## rhombohedral Zn₂ScAl₃O₈ (space group R3̄m)
DFT (PBE) results
harmonic average of the effective mass of holes over crystal directions: 1.391 m_0

## monoclinic Na₂LaLuS₄ (space group C2/m)
r2SCAN meta-GGA results
harmonic average of the effective mass of holes over crystal directions: 0.701 m_0

## cubic KBiTi₂O₆ (space group Fm3̄m), at the lattice parameters of KBiHf₂O₆
r2SCAN meta-GGA results
remark: doubtful
harmonic average of the effective mass of holes over crystal directions: 1.601 m_0

## LaHO2 (space group P21/m), -1.5% biaxial strain in the (001) plane
r2SCAN meta-GGA results
harmonic average of the effective mass of holes over crystal directions: 2.975 m_0
E(ε) − E(0): 3.215 meV per atom
average of the two in-plane principal stresses (tension taken as positive): -2.387 GPa

## hexagonal ordered GaTe₀.₅Se₀.₅ (space group P6₃mc)
vdW-DF-C09 results
harmonic average of the effective mass of holes over crystal directions: 0.140 m_0

## caesium silver antimony chloride double perovskite, -1% isotropic strain within the (110) plane
r2SCAN meta-GGA results
harmonic average of the effective mass of holes over crystal directions: 0.384 m_0
E(ε) − E(0): 0.978 meV per atom
average of the two in-plane principal stresses (tension taken as positive): -0.448 GPa

## monoclinic ordered Mg₀.₅Cd₀.₂₅Zn₀.₂₅S (space group Cm)
DFT (PBE) results
harmonic average of the effective mass of holes over crystal directions: 0.571 m_0

## monoclinic ZrGeSi₂O₈ (space group C2), -3% isotropic strain within the (100) plane
DFT (PBEsol) results
remark: doubtful
harmonic average of the effective mass of holes over crystal directions: 2.918 m_0

## 3R-molybdenum(IV) sulfide
DFT (PBEsol) results
harmonic average of the effective mass of holes over crystal directions: 0.650 m_0
experiment: MoS2 (2H, P63/mmc): hole mass = 0.8 m_e (in the basal plane, 20 K, ARPES)

## calcite-type scandium orthoborate
DFT (PBE) results
harmonic average of the effective mass of holes over crystal directions: 1.691 m_0

## trigonal HfZrSnS₆ (space group P3m1)
DFT (PBE) results
harmonic average of the effective mass of holes over crystal directions: 0.699 m_0

## zinc-blende aluminium arsenide, -1% isotropic strain within the (001) plane
GLLB-SC results
harmonic average of the effective mass of holes over crystal directions: 0.281 m_0

## orthorhombic BaSr₂Ti₃O₉ (space group Cmmm)
DFT (PBE) results
remark: doubtful
harmonic average of the effective mass of holes over crystal directions: 1.160 m_0

## zinc-blende ZnSe (space group F-43m), +1.2% biaxial strain in the (001) plane
LDA (VWN) results
harmonic average of the effective mass of holes over crystal directions: 0.201 m_0
experiment: unstrained ZnSe (zincblende, F-43m): hole mass = 0.6 m_e (300 K)

## WMo3O12 (space group Pm)
DFT (PBE) results
harmonic average of the effective mass of holes over crystal directions: 1.767 m_0

## trigonal In₂AlN₃ (space group P3̄m1)
WC results
harmonic average of the effective mass of holes over crystal directions: 0.637 m_0